Ga1 Ir2 Ta1 in No. 139, (100) face, 8.0 Å slab
functional: DFT-PBEsol
surface energy γ: 2.78 J/m²

Mo1 Ni1 Ti2 in No. 123
functional: DFT-HSE06
remark: doubtful: it includes the strain energy of another functional's geometry
heat of formation: -0.24 eV/atom

Al1 Ge1 P1 in No. 156, (11-20) face, 9.8 Å slab
functional: DFT (LDA)
conduction band minimum below the vacuum level: 4.76 eV

corundum-type In2O3 in R-3c
functional: TM
median ħω of optical transitions: 7.244 eV

As1 Ba2 O1 P1 Zn2 in No. 8
functional: DFT-r2SCAN
shortest interatomic contact: 2.081 Å

Au3 Ca2 Y2 in No. 166, (0001) face, 16.3 Å slab
functional: DFT (LDA)
electron work function: 2.18 eV

Al1 Co1 Ir4 Pt6 in No. 38
functional: PBEsol+DMFT
remark: not the ground state
maximum dynamically screened moment of a d shell in the paramagnetic state: 1.352 μ_B
largest instantaneous d-shell magnetic moment: 1.807 μ_B
quasi-particle mass in units of the bare band mass: 1.532

Al2 B1 In1 P4 in No. 5, substitutional gallium impurity at the boron site, substitution level 1/6
functional: PBE0
calculated widest band gap in the vicinity of the Fermi level: 2.013 eV
calculated electronic gap between occupied and empty levels: 2.013 eV

As1 C2 Ge1 Zr4 in No. 187
functional: DFT-PBEsol
remark: without LO-TO splitting
highest Γ-point phonon frequency: 545 cm⁻¹

Ag1 Au2 Ba1 Ga1 in No. 119, (100) face, 4.4 Å slab
functional: DFT-HSE06
electron work function: 2.90 eV

Si4 Sn1 in No. 8, substitutional boron impurity at the silicon site (site 2 of 5), substitution level 1/24
functional: DFT (LDA)
remark: doubtful: it includes the strain energy of another functional's geometry
substitution energy: 0.56 eV

Mo1 P4 Ta2 W1 in No. 187, (11-20) face, 4.9 Å slab
functional: DFT-r2SCAN
electronic DOS in a window of about ±0.2 eV centered on the Fermi energy: 0.517 states/eV per atom

Pb3 Se2 Sn1 Te2 in No. 8
functional: DFT-HSE06
heat of formation: -0.47 eV/atom

wolframite-type magnesium molybdate
functional: mBJ
calculated widest band gap in the vicinity of the Fermi level: 3.213 eV
calculated electronic gap between occupied and empty levels: 3.213 eV
expt.: MgMoO4 (C2/m): band gap 4.97 eV (single crystal, optical absorption edge)

Al3 Ba1 Zn1 in No. 107, neutral zinc vacancy, 45 atoms/cell
functional: r²SCAN+SOC
electronic DOS in a window of about ±0.4 eV centered on the Fermi energy: 0.347 states/eV per atom

hexagonal zirconium monoxide in No. 189, substitutional lutetium impurity at the zirconium site (6-fold site), substitution level 1/18
functional: DFT-HSE06
remark: doubtful: it includes the strain energy of another functional's geometry
substitution energy: -0.13 eV

Nb1 Ta2 in No. 164, (10-10) face, 12.0 Å slab
functional: SCAN
electronic DOS in a window of about ±0.2 eV centered on the Fermi energy: 1.384 states/eV per atom

Mg4 Sc1 Se5 in No. 139, (100) face, 5.8 Å slab
functional: DFT-PBEsol
surface energy γ: 0.92 J/m²

Nb1 Rh1 Ta1 Ti1 in No. 216, (110) face, 8.9 Å slab
functional: MACE-MPA-0 (machine-learned potential)
surface energy γ: 2.19 J/m²

MoCrAs2P2 in Cm
functional: PET-OMat-S (machine-learned potential)
G_VRH: 91.41 GPa
Young's modulus (Voigt–Reuss–Hill average): 225.0 GPa
highest zone-center phonon frequency of the computed cell: 387.7 cm⁻¹
E_mix (ref. MoCrAs4 and MoCrP4, both Cm): 12.29 meV atom⁻¹
ν (Hill average): 0.231
longitudinal acoustic velocity (polycrystalline average): 6.264 km/s

Ga7 In1 Se5 Te3 in No. 156
functional: N12-SX
calculated widest band gap in the vicinity of the Fermi level: 0.995 eV
calculated electronic gap between occupied and empty levels: 0.995 eV

Pt1 S1 Se1, substitutional arsenic impurity at the selenium site (site 2 of 3) in a sheet, substitution level 1/9
functional: DFT-HSE06
remark: doubtful: it includes the strain energy of another functional's geometry
substitution energy: 1.25 eV

Mg2 O8 V3 in No. 12, (100) face, 4.9 Å slab
functional: DFT-HSE06
surface energy γ: 0.95 J/m²

La2 Pd1 Si3 in No. 69, neutral silicon-on-palladium antisite defect, 24 atoms/cell
functional: HISS
electronic DOS in a window of about ±0.4 eV centered on the Fermi energy: 0.282 states/eV per atom